Task: estimate the HSE06@PBE result for ordered W0.75Mo0.25SSe (#6) (+1.5% uniaxial strain along [010]).
Answer: computed min. direct gap 1.706 eV

Task: estimate the PBE result for ordered Hg0.4Mg0.6S0.8Se0.2 (#160) (+2% biaxial strain in the (0001) plane).
Answer: computed min. direct gap 0.277 eV

Q: What does HSE03 give for ordered PbTi0.5Hf0.5O3 (#38) (at 3 GPa)?
A: The computed min. direct gap is 3.150 eV.

Task: estimate the PBE0@PBE result for Zr2As3PS12 (#6).
Answer: computed min. direct gap 2.682 eV

Q: What does SCAN give for double perovskite MoCaBa2O6?
A: The computed min. direct gap is 2.537 eV.

Q: What does GW (G0W0@PBE) give for ordered Ba0.5Sr0.5O (#123)?
A: The computed min. direct gap is 3.591 eV.

Q: What does PBE give for ordered BaHf0.5Zr0.5O3 (#123)?
A: The computed min. direct gap is 3.428 eV.

Task: estimate the LDA result for NbLi3S4 (#215).
Answer: computed min. direct gap 3.036 eV

Task: estimate the HSE06@PBE result for PtHfS4 (#10) (+1.6% uniaxial strain along [001], other dimensions held).
Answer: computed min. direct gap 1.827 eV

Task: estimate the GW (G0W0@PBEsol) result for PbBaF4 (#166).
Answer: computed min. direct gap 7.186 eV

Task: estimate the PBE0 result for Al4In3As3Sb4 (#160).
Answer: computed min. direct gap 0.681 eV

Task: estimate the HSE06 result for GeSi7 (R3m).
Answer: computed min. direct gap 2.036 eV

Task: estimate the HSE06 result for CuAgCs2O2 (#12).
Answer: computed min. direct gap 2.423 eV

Task: estimate the SCAN result for LaCuOSe (P4/nmm) (+1% biaxial strain in the (110) plane).
Answer: computed min. direct gap 1.873 eV
Experiment gives unstrained LaCuOSe (ZrCuSiAs type, P4/nmm) a band gap of 2.8 eV.

Task: estimate the PBE+U result for TiO2 (#227) (-1.2% biaxial strain in the (001) plane).
Answer: computed min. direct gap 3.516 eV
Experiment gives unstrained TiO2 (anatase, I41/amd) a smallest direct gap of 3.98 eV (experiment quoted from earlier work).

Task: estimate the mBJ result for H2CdO2 (Cm) (-2% uniaxial strain along [100]).
Answer: computed min. direct gap 4.139 eV

Q: What does PBE+U give for LiCoOSe (R3m) (at 3 GPa)?
A: The computed min. direct gap is 1.834 eV.

Task: estimate the GW (G0W0@PBEsol) result for ordered NaBr0.75Cl0.25 (#221) (at 0.5 GPa).
Answer: computed min. direct gap 6.995 eV

Task: estimate the PBEsol result for Si2CO6 (#5) (at 5 GPa).
Answer: computed min. direct gap 6.574 eV

Task: estimate the RPBE result for LaNbO4 (P-4m2) (on the lattice of YNbO4).
Answer: computed min. direct gap 1.297 eV
As measured, unstrained LaNbO4 (monoclinic fergusonite, C2/c) has a band gap of 4.35 eV (powder, UV-vis diffuse reflectance).

Task: estimate the MS2 result for ordered Ga0.6Al0.4As0.6Sb0.4 (#119) (at 6 GPa).
Answer: computed min. direct gap 0.763 eV

Task: estimate the HSE06 result for In4YN5 (#139).
Answer: computed min. direct gap 1.165 eV

Q: What does LDA give for TiSiC2 (#8) (on the lattice of ZrSiC2)?
A: The computed min. direct gap is 0.925 eV.

Task: estimate the r²SCAN result for ordered Hf0.25Ti0.75O2 (#8) (+3.6% shear strain between [001] and [010]).
Answer: computed min. direct gap 3.435 eV

Q: What does r²SCAN give for Ga4SeS3 (Pm)?
A: The computed min. direct gap is 2.369 eV.

Task: estimate the GW (G0W0@PBEsol) result for HfSiO4 (Cmmm).
Answer: computed min. direct gap 3.754 eV

Q: What does PBE give for TiSiO4 (Cmmm) (on the lattice of SnSiO4)?
A: The computed min. direct gap is 0.942 eV.

Task: estimate the GW (G0W0@PBEsol) result for ordered GaTe0.25Se0.25S0.5 (#156).
Answer: computed min. direct gap 1.078 eV

Q: What does WC give for 4H-ZnS (#186) (+1.6% biaxial strain in the (0001) plane)?
A: The computed min. direct gap is 1.726 eV.
Measurements on unstrained ZnS (4H, P63mc) find a band gap of 3.85 eV.

Task: estimate the PBE result for Ge5SiN8 (Pm) (+2.4% shear strain between [010] and [001]).
Answer: computed min. direct gap 2.264 eV

Q: What does PBEsol give for Ge2Si (#156)?
A: The computed min. direct gap is 0.505 eV.

Task: estimate the B3PW91 result for alpha-CsCl (-1.5% biaxial strain in the (111) plane).
Answer: computed min. direct gap 7.210 eV
In experiments on unstrained CsCl (Pm-3m), the band gap is 8.3 eV.